| crystal | symmetry | case | observed | theory | remark | result |
|---|---|---|---|---|---|---|
| freestanding HfO$_{2}$ membrane with (111) faces and 5 cation layers, derived from the cubic Fm-3m polymorph | - | at -1.5% biaxial strain, bare, held to its symmetry | - | one-shot HSE06 on r²SCAN+rVV10 orbitals and geometries | not checked against measurements; keeps its phase only while its symmetry is held; the k-mesh can miss a band edge | ionization energy averaged over both surfaces 8.09 eV; χ (mean of both faces) 2.37 eV; theoretical band-gap energy (counting any surface states) 5.7 eV |
| diamond-cubic Ge | Fd-3m | P on Ge's site next to interstitial F, at the measured lattice, charge 0, atom: Ge with 1 F at 2.06 Å, 3 Ge at 2.46 Å and 1 P at 2.62 Å, 2.1 Å from the defect | - | HSE06 ΔSCF on r²SCAN geometries | such values missed their lab check; one k-point can split like atoms by about 0.3 eV | Ge 2p binding energy shift with respect to the pristine bulk 0.28 eV |
| perovskite compound NdInO$_{3}$ | - | space group Pnma, zero stress, pseudocubic axes with a ≤ b ≤ c | - | PBEsol on r²SCAN+rVV10 geometries | this method missed its lab check | high-frequency dielectric constant along a 4.71; high-frequency dielectric constant along b 4.93; ε$_{∞}$ (E ∥ c) 4.93 |
| non-crystalline In-Ga oxide of metal composition In:Ga = 2:1 | - | O atom (bonded to 2 In and 1 Ga; 3.73 Å from the defect) at interstitial H (charge -1; as a hydroxyl; nearest metals Ga at 2.4 Å, In at 2.4 Å, Ga at 2.4 Å, In at 2.7 Å and Ga at 2.7 Å) | - | r2SCAN | such values missed their lab check; a learned potential made the glass; the structure isn't a minimum in HSE06; metals trap two of the electrons, and in HSE06 such forms are almost never as stable as charge +1 | electric quadrupole coupling constant C_Q of the O-17 nucleus 5.75 MHz; quadrupolar asymmetry 0.58 |
| acid ionization [AuCl(H$_{2}$O)](aq) ⇌ H⁺(aq) + [AuCl(OH)]⁻(aq) | - | - | - | ωB97M-V/SMD//B3LYP-D4 with 12 explicit outer waters | this method missed its lab check; the method's mean absolute error on like measurements is 1.6 log units | pK_a at 25 °C 7.0; standard Gibbs energy of reaction (Δ$_{r}$G°) at 25 °C 39.8 kJ mol⁻¹ |
| Pt(MeCp)Me3 adsorbed on bare NiSi(010), in the setting Pnma, whose b is the shortest axis | - | coverage 0.89 per nm², reacted: split into PtC8H13 (on Si) and CH3 (on Si), 1 Pt-C bond opened | - | vdW-DF2 | not checked against measurements; the thin slab distorts; the surface is metastable, as it has a lower form; other products may be lower | adsorption energy of the reacted state relative to the gas-phase molecule (negative if exothermic) -1.97 eV |
| single gas-phase pair of neutral Ni and Zn atoms | - | lowest-energy spin-unrestricted solution found | - | scalar-relativistic MP2 | unlike r2SCAN's | 2M_S at R = 0.8 Å 4; 2M_S at R = 1.2 Å 2; 2M_S at R = 1.8 Å 0.00; 2M_S at R = 2 Å 0.00; 2M_S at R = 2.2 Å 0.00 |
| gaseous TeHEt⁺ | - | doublet, cation of: ethylhydridotellurium | - | ωB97X-D3(BJ) | - | energy of zero-point vibrations 1.969 eV |
| the gas-phase silylation SiH2Cl2 + Si2Cl6 → SiHCl2SiCl3 + SiHCl3 | - | - | - | ωB97X-D3(BJ) | - | Si-Si distance (new bond in the first product) 2.31 Å; Si-Si Mayer bond order (new bond in the first product) 0.90; reaction-centre Si charge in the first product by Hirshfeld partitioning 0.25 e; length of the newly formed Si–H bond in the second product 1.47 angstrom; Mayer bond order (MBO) of the newly formed Si–H bond in the second product 0.94; net charge on Si in the second product from Hirshfeld population analysis 0.35 e |
| reaction Ru(C2H5)Cp(CO)2* + O* → Ru(C2H4)Cp(CO)2* + OH* on Ru(0001) precovered with 5.0 O per nm² | - | 1.59 nm² of surface per periodic cell | - | rev-vdW-DF2 | this method missed its lab check on clean surfaces' barriers | E$_{TS}$ − E$_{IS}$, with the reactants adsorbed separately as the initial state 1.59 eV |
| non-crystalline In-Ga oxide of metal composition In:Ga = 1:5 | - | O atom (bonded to 1 In and 3 Ga; 2.61 Å from the defect) at an O vacancy holding one H (charge +1; as H on metal; the missing O was bonded to 1 In and 2 Ga; nearest metals Ga at 1.8 Å, In at 2.2 Å, Ga at 2.3 Å, Ga at 3.4 Å and Ga at 3.7 Å) | - | r2SCAN | not checked against measurements; a learned potential made the glass; without the cell's charged background, about 0.2 eV higher per unit of positive charge; with the core hole its sign may differ | initial-state oxygen 1s core-electron binding energy minus its mean value in the film without defects 0.30 eV; initial-state O 1s core-level binding energy shift relative to the same atom in the defect-free structure 0.28 eV |
| amorphous In-Ga-Zn oxide (In:Ga:Zn = 4:2:3) | - | Zn atom (bonded to 4 O; 3.33 Å from the defect) at an O vacancy (charge 0; the missing O was bonded to 3 In; nearest metals In at 1.5 Å, In at 2.1 Å, In at 2.5 Å, Zn at 2.8 Å and Zn at 3.3 Å) | - | r2SCAN | such values missed their lab check; a learned potential made the glass | ⁶⁷Zn quadrupole coupling constant (C_Q) 26.7 MHz; quadrupolar asymmetry 0.60 |
| a Ga dangling bond (backed by three N) with Si in place of the Ga near the interface of Si3N4 on the polar faces of GaN | - | 0.6 Å into the GaN from interface 1, the Ga face, (0001), of GaN against Si3N4 | - | HISS | one site in one model; shallow levels aren't counted; the defect moves or rebonds away from this site; a nearby site is lower; its depth differs with its charge | stable defect charge at E$_{F}$ − E$_{V}$ = 0, with E$_{V}$ that of GaN 2 e; stable charge state at the CBM of GaN 0.00 e |
| ε-Ti2N | P42/mnm | - | a = 4.945, c = 3.034 Å (database) | PBEsol | - | lattice constant a 4.9025 angstrom; unit cell dimension c 3.0034 angstrom |
| a-SiO$_{2}$ slab carrying 1.4 free OH per nm² of surface | - | etch step (*O)3Si(OH) + HF(g) → (*O)3SiF + H2O(g) (HF replacing OH), at the Si atom initially coordinated to four O atoms at 1.62, 1.63, 1.65 and 1.66 Å, breaking the 1.62 Å bond, 1.45 nm² supercell | - | r²SCAN+rVV10 | one patch of a glass that a learned potential made; one site of one small amorphous model; the surface is metastable, as it has a lower form; charges from the smooth valence density | Bader effective charge of the reacting Si atom at the reaction's saddle point 3.25 e; Bader effective charge of the reacting O atom at the reaction's saddle point -1.42 e; Bader effective charge of the reacting F atom at the reaction's saddle point -0.79 e; Bader effective charge of the reacting H atom at the reaction's saddle point 0.69 e |
| FeB-type TiSi | Pnma | - | - | optB88-vdW//rev-vdW-DF2 | not checked against measurements | temperature-dependent free energy of formation evaluated at 200 °C in the harmonic approximation -0.672 eV per atom; temperature-dependent free energy of formation evaluated at 300 °C in the harmonic approximation -0.667 eV per atom; temperature-dependent free energy of formation evaluated at 400 °C in the harmonic approximation -0.662 eV per atom |
| surface reaction RhF$_{4}$* → RhF$_{3}$* + F* on the Si-terminated MnP-type RhSi(011) surface (axes b < a < c) | - | - | - | optB88-vdW//rev-vdW-DF2 | the same calculation in rev-vdW-DF2 missed its lab check; the saddle is mainly another motion than the bond's breaking; further bonds break past the saddle | activation barrier relative to the adsorbed reactant 0.03 eV |
| elementary step CH$_{3}$NH* → CH$_{3}$* + NH* on Al$_{3}$Sc(111) with mixed Al/Sc termination | - | - | - | rev-vdW-DF2 | not checked against measurements | ΔE$_{r}$ (each adsorbed species calculated separately) -0.90 eV |
| a-InGaZnO (In:Ga:Zn = 1:2:1) | - | Zn atom (bonded to 4 O at 1.90 to 2.00 Å), quenched, defect-free, sample ID 2 | - | HSE06 on r²SCAN geometries | such values missed their lab check; a learned potential made the glass | ⁶⁷Zn quadrupole coupling constant (C_Q) -20.2 MHz |
| non-crystalline In-Zn oxide of metal composition In:Zn = 1:3 | - | Zn atom (bonded to 4 O; 3.18 Å from the defect) at interstitial H (charge -1; as H on metal; nearest metals Zn at 1.7 Å, Zn at 1.7 Å, Zn at 2.9 Å, In at 2.9 Å and Zn at 3.1 Å) | - | HSE06 on r²SCAN geometries | such values missed their lab check; a learned potential made the glass; usually not the lowest form at this charge | ⁶⁷Zn quadrupole coupling constant (C_Q) 36.7 MHz |
| pseudomorphic rhenium on silver (110) | - | - | - | RPBE | the same calculation in r2SCAN+rVV10 missed its lab check on wetting | energy change per atom on transferring metal from its unstrained bulk to monolayer 1 (negative when it wets) 3.92 eV; film growth energy per atom for monolayer 2, referenced to the relaxed bulk metal -0.72 eV; film growth energy per atom for monolayer 3, referenced to the relaxed bulk metal 0.07 eV; formation energy of the first monolayer per unit area, from the bulk metal and the bare substrate 5.01 J m-2; binding energy per atom of the first monolayer relative to free atoms (positive = bound) 3.12 eV; energy of the substrate-capped first monolayer relative to the uncapped overlayer, per film atom -0.82 eV |
| BHCl$_{2}$/Mo(111) adsorption system | - | - | - | rev-vdW-DF2 | this method missed its lab check on binding energies | Gibbs free energy change on adsorption (harmonic) at 200 °C and 10 Pa -1.26 eV; Gibbs free energy change on adsorption (harmonic) at 300 °C and 10 Pa -1.00 eV; Gibbs free energy change on adsorption (harmonic) at 400 °C and 10 Pa -0.75 eV |
| a-InGaZnO (In:Ga:Zn = 1:3:2) | - | O atom (neighbours Zn at 1.95 Å (which has 4 O), Zn at 2.02 Å (3 O), In at 2.08 Å (6 O), Zn at 2.09 Å (5 O); 2.64 Å from the defect) at an O vacancy holding two H (charge 0; as two H on metals; the missing O was bonded to 1 Ga and 3 Zn; nearest metals Ga at 1.8 Å, Zn at 2.0 Å, Zn at 2.2 Å, Zn at 2.2 Å and Ga at 3.0 Å) | - | r²SCAN ΔSCF | not checked against measurements; a learned potential made the glass | O 1s chemical shift in binding energy, referenced to the average of all O sites in the defect-free film -0.34 eV |
| 4H-carborundum | - | W interstitial, 4H polytype, charge +1, spin 1/2, about C3v symmetry, nucleus: Si with 4 C at 1.77 to 2.05 Å and 1 W at 2.21 Å, 2.21 Å from the atom with the most spin, mean of 3 alike | - | r²SCAN on HSE06 geometries | the isotropic part lacks core polarization | ²⁹Si isotropic hyperfine coupling constant 10.3 MHz; ²⁹Si dipolar hyperfine coupling T (A∥ = a$_{iso}$ + 2T) -1.83 MHz |
| fcc-Rh(111)/bcc-W(110) (4 ML)/fcc-Rh(111) junction | - | bottom/middle/top, surface cell ratio 6:5:6, ε$_{max}$ = 2.6%, in-plane rotation of close-packed rows between adjacent crystals 19° (lower interface), 19° (upper interface), twin-related leads | - | PBEsol + Landauer transport | the same calculation in r2SCAN missed its lab check on sharp joins of pure metals; an idealized interface | specific resistance 1.95 fΩ m²; 1 − T̄ (T̄ = mean electron transmission probability) 81.2 %; area-normalised Landauer conductance, G/A 0.4171 ×10¹⁵ S/m² |
| ZB gallium monoarsenide | - | Zr atom occupying a Ga lattice site | - | r²SCAN with HSE06 band edges | this method missed its lab check | highest stable charge q 1 e; q$_{min}$ (lowest stable charge state) 0.00 e |
| fcc rhodium (111) junction containing 3.6 oxygen atoms per square nanometre at the interface | - | bottom-to-top order, close-packed directions parallel, both leads aligned | - | PBEsol + Landauer transport | the same calculation in r2SCAN missed its lab check on sharp joins of pure metals; an idealized interface; its magnetic state is unsure | specific resistance 0.180 fΩ m²; 1 − T̄ (T̄ = mean electron transmission probability) 28.1 %; area-normalised Landauer conductance, G/A 1.558 ×10¹⁵ S/m² |
| gas-phase dissociative ionization e⁻ + Ga(allyl)Me → GaMe + allyl⁺ + 2 e⁻ | - | - | - | CCSD(T)//ωB97X-D3(BJ) | not checked against measurements | thermochemical reaction threshold ΔE(0 K) 8.88 eV |
| amorphous In-Ga-Zn oxide (In:Ga:Zn = 4:1:1) | - | O atom (bonded to 2 In and 1 Ga; 3.58 Å from the defect) at interstitial H (charge -1; as a hydroxyl; nearest metals Zn at 2.2 Å, In at 2.4 Å, In at 2.6 Å, Ga at 2.7 Å and Zn at 3.2 Å) | - | HSE06 on r²SCAN geometries | such values missed their lab check; a learned potential made the glass; the structure isn't a minimum in HSE06; metals trap two of the electrons, and in HSE06 such forms are almost never as stable as charge +1; includes a lasting rearrangement of the glass | electric quadrupole coupling constant C_Q of the O-17 nucleus 4.67 MHz |
| amorphous In-Ga-Zn oxide (In:Ga:Zn = 2:1:3) | - | O atom (bonded to 3 In and 1 Zn; 3.58 Å from the defect) at interstitial H (charge +1; as a hydroxyl; nearest metals Zn at 2.3 Å, Zn at 2.3 Å, Zn at 2.7 Å, Zn at 2.7 Å and Ga at 2.8 Å) | - | r2SCAN | not checked against measurements; a learned potential made the glass; without the cell's charged background, about 0.2 eV higher per unit of positive charge; with the core hole its sign may differ | initial-state oxygen 1s core-electron binding energy minus its mean value in the film without defects 0.57 eV; initial-state O 1s core-level binding energy shift relative to the same atom in the defect-free structure 0.68 eV |
| gas-phase dissociation MoO2Cl2(OMe2)⁻ (in loosely held pieces) → MoO2Cl2⁻ + Me2O | - | - | - | ωB97M-V//ωB97X-D3(BJ) | not checked against measurements | dissociation energy (T = 0 K) 0.25 eV |
| gas-phase negative ion formation via e⁻ + InFBr → InBr⁻ + F | - | - | - | CCSD(T)//ωB97X-D3(BJ) | not checked against measurements | thermochemical reaction threshold ΔE(0 K) 2.18 eV |